First-principles data

| formula | symmetry | system | method | remark | formation energy [eV/atom] | lab value |
|---|---|---|---|---|---|---|
| 2H-SnS2 | - | - | PBEsol+D3(BJ) | doubtful: it includes the strain energy of another functional's geometry | -0.58 | formation enthalpy -149.8 kJ/mol (berndtite, 298 K) |
| orthorhombic In3 Sn1 | Cmmm, #65 | - | PET-OMat-S (machine-learned potential) | doubtful: it relaxed to a cell whose proportions differ from the given one's by over 8% | -0.01 | - |
| orthorhombic Nb1 O7 Y3 | Cmcm, #63 | - | GGA-PBE | doubtful: it includes the strain energy of another functional's geometry | -3.36 | - |
| NiCo2Si6 | Immm | - | GGA-PBE | - | -0.44 | - |
| monoclinic Mo2 Se1 Te3 | Pm, #6 | - | LDA | doubtful: it includes the strain energy of another functional's geometry | -0.30 | - |
| La2Zn | I4/mcm | - | TPSS | doubtful: it includes the strain energy of another functional's geometry | -0.14 | - |
| tetragonal As1 Ta1 | I4_1md, #109 | - | r²SCAN | - | -0.63 | - |
| Pb2LaNbO6 | Pmm2 | - | MACE-MPA-0 (machine-learned potential) | - | -2.32 | - |
| tetragonal Ru2 Ta1 V1 | P4/mmm, #123 | - | rSCAN | doubtful: it includes the strain energy of another functional's geometry | -0.31 | - |
| monoclinic Ir1 Pt1 Si2 | P2_1/m, #11 | - | SevenNet-l3i5 (machine-learned potential) | - | -0.69 | - |
| WSSe | P-3m1 | sheet, 1 layer | vdW-DF-cx | doubtful: it includes the strain energy of another functional's geometry | -0.69 | - |
| rhombohedral Ge3 N8 Si3 | R-3m, #166 | - | SevenNet-0 (machine-learned potential) | - | -0.50 | - |
| vacancy-ordered double perovskite Rb2HfCl6 | - | - | GGA-PBE | - | -2.03 | - |
| NaLaHf2O6 | I-42m | - | SevenNet-0 (machine-learned potential) | - | -3.30 | - |
| hexagonal Ag1 Mg2 | P6_3/mmc, #194 | - | r²SCAN | - | 0.20 | - |
| Sc4In2O9 | Cm | - | GGA-PBE | doubtful: it includes the strain energy of another functional's geometry | -2.85 | - |
| hexagonal Hf1 Mo1 N2 | P-6m2, #187 | - | BLYP | doubtful: it includes the strain energy of another functional's geometry | -0.89 | - |
| rhombohedral Bi1 Sb1 Se3 | R3m, #160 | - | r2SCAN+rVV10 | doubtful: it includes the strain energy of another functional's geometry | -0.35 | - |
| orthorhombic Pd1 Pt1 Zn2 | Cmcm, #63 | - | GGA-PBEsol | - | -0.58 | - |
| delafossite CuInO2 | R-3m, #166 | - | LDA | doubtful: it includes the strain energy of another functional's geometry | -1.27 | - |
| rhombohedral Co1 Ni1 Si4 | R-3m, #166 | - | GGA-PBE | doubtful: it includes the strain energy of another functional's geometry | -0.44 | - |
| monoclinic Ge1 Ni4 Pt2 Si5 | Pm, #6 | - | GGA-PBE | - | -0.44 | - |
| monoclinic Bi2 Ge2 Te5 | Cm, #8 | - | revTPSS | doubtful: it includes the strain energy of another functional's geometry | -0.13 | Bi2 Ge2 Te5 (P-3m1): formation enthalpy -210 kJ/mol (powder, 298 K, EMF of concentration cells) |
| trigonal Al1 As5 Ga5 Sb1 | P3m1, #156 | - | PET-OMat-S (machine-learned potential) | - | -0.30 | - |
| monoclinic Bi1 Sb1 Se1 Te2 | C2/m, #12 | - | r2SCAN+D3(BJ)-ATM | doubtful: it includes the strain energy of another functional's geometry | -0.26 | - |
| Bi3 Sb4 Sc1 Se4 Te8 | - | 2D sheet | MACE-MPA-0 (machine-learned potential) | - | -0.41 | - |
| triclinic Ge1 O8 Si2 Sn1 | P1, #1 | - | SevenNet-0 (machine-learned potential) | - | -2.17 | - |
| hexagonal As1 Hf3 P1 S3 | P-6, #174 | - | revPBE | - | -1.06 | - |
| rhombohedral Hf3 N8 Si3 | R3, #146 | - | GGA-PBE | doubtful: it includes the strain energy of another functional's geometry | -1.04 | - |
| trigonal C2 Si1 Zr1 | P3m1, #156 | - | GGA-PBEsol | - | -0.04 | - |
| Ge2SSe | Pmc21 | sheet, 1 layer | vdW-DF | doubtful: it includes the strain energy of another functional's geometry | -0.22 | - |
| trigonal Cd1 Hg1 S2 | P3m1, #156 | - | GGA-PBEsol | - | -0.43 | - |